DFT results

[GFN1-xTB (tight binding)] In3Ga2P5 (R3m): volume = 25 Å³ per atom
[WC] orthorhombic tantalum(V) oxide (Ta2O5) (Cmmm), input structure: Cmmm, No. 65: volume = 14 Å³ per atom [measured: Ta2O5 (Pmmm): volume 12.73 Å³/atom (diffraction)]
[PET-OMat-S (machine-learned potential)] cubic Ag1 Cr2 Te4 (Fd-3m): volume = 27 Å³ per atom [measured: volume 26.25 Å³/atom (diffraction)]
[PBE+D3(BJ)-ATM] InGaAl2N4 (P-6m2), at 6 GPa: volume = 11 Å³ per atom
[MACE-MPA-0 (machine-learned potential)] tetragonal Ca1 Li1 Mg2 (P4/mmm), +1.2% (001) biaxial strain: volume = 26 Å³ per atom
[r2SCAN+rVV10] zincblende Sn0.5Ge0.5, 4 GPa: volume = 27 Å³ per atom
[SevenNet-l3i5 (machine-learned potential)] LiBiPb2O6 (P4/mmm): volume = 15 Å³ per atom
[DFT (LDA)] AlB3P4 (P-43m), +3% uniaxial strain along [111]: volume = 14 Å³ per atom
[optB88-vdW] monoclinic Bi3 Ga2 In2 Sb1 (Pm): volume = 30 Å³ per atom
[DFT-PBEsol] tetragonal Au1 Pb4 Rh1 (I422): volume = 24 Å³ per atom
[DFT-r2SCAN] TaW3Ag (Cm), -2% uniaxial strain along [001]: volume = 16 Å³ per atom
[DFT-PBEsol] alpha-Sn (Fd-3m), +1.6% uniaxial strain along [001]: volume = 35 Å³ per atom [measured: unstrained Sn (Fd-3m): volume 34.19 Å³/atom (diffraction)]
[DFT-PBEsol] tetragonal Al3 Rh1 (P4/mmm): volume = 15 Å³ per atom
[PET-OMAD-S (machine-learned potential)] rhombohedral Mo1 Ta1 (R-3m), +4.5% (0001) biaxial strain: volume = 17 Å³ per atom
[EAM (force field)] CoPdNi (P-3m1): volume = 13 Å³ per atom
[DFT-PBE] cubic ordered SnZr0.5Ti0.5O3 (Fm-3m): volume = 13 Å³ per atom
[DFT-PBE] monoclinic ordered Mg0.5Cd0.5Cu2SiSe4 (Pm): volume = 23 Å³ per atom
[PBE+D3] rhombohedral Li1 Zn1 (R-3m): volume = 14 Å³ per atom [measured: Li1 Zn1 (Fd-3m): volume 15.14 Å³/atom (diffraction)]
[DFT-PBEsol] Bi3SbSeTe5 (Cm): volume = 32 Å³ per atom
[DFT-PBEsol] monoclinic ordered Sn1.5Ge0.5SiN4 (Pm), -1.2% (001) biaxial strain: volume = 13 Å³ per atom
[DFT-PBEsol] C15 Au2Na: volume = 20 Å³ per atom [measured: volume 20.16 Å³/atom (diffraction)]
[PET-OMAD-S (machine-learned potential)] MgZnO2 (P3m1), at 4 GPa: volume = 12 Å³ per atom
[PET-MAD-S 1.6 (machine-learned potential)] Pb6S5Se (P-6m2): volume = 33 Å³ per atom
[DFT-PBEsol] Ga2PSb (P-4m2), +1% biaxial strain in the (001) plane: volume = 24 Å³ per atom
[PET-OMat-S+D3(BJ) (machine-learned potential)] tetragonal Al1 La1 Se3 (I-4m2): volume = 29 Å³ per atom
[PET-MAD-S 1.6 (machine-learned potential)] monoclinic Be1 Cd4 Te8 Zn3 (Pm): volume = 31 Å³ per atom
[PET-MAD-S 1.6 (machine-learned potential)] hexagonal lithium antimonide (P63/mmc): volume = 20 Å³ per atom [measured: volume 19.88 Å³/atom (diffraction)]
[DFT-PBEsol] monoclinic Ag2 Co1 Cu1 (P2/m), -0.8% (010) biaxial strain: volume = 14 Å³ per atom
[DFT (LDA)] rhombohedral In2 N5 Sc2 Y1 (R3m), +2.4% (0001) biaxial strain: volume = 12 Å³ per atom
[DFT-PBE] tetragonal Ba2 O6 Pb1 Ti1 (P4/mmm), 8 GPa: volume = 14 Å³ per atom
[DFT-r2SCAN] orthorhombic K1 O6 Sc1 Ti2 (Amm2), 10 GPa: volume = 11 Å³ per atom
[PET-MAD-S 1.6 (machine-learned potential)] orthorhombic Al3 As1 In3 P3 Sb2 (Amm2): volume = 26 Å³ per atom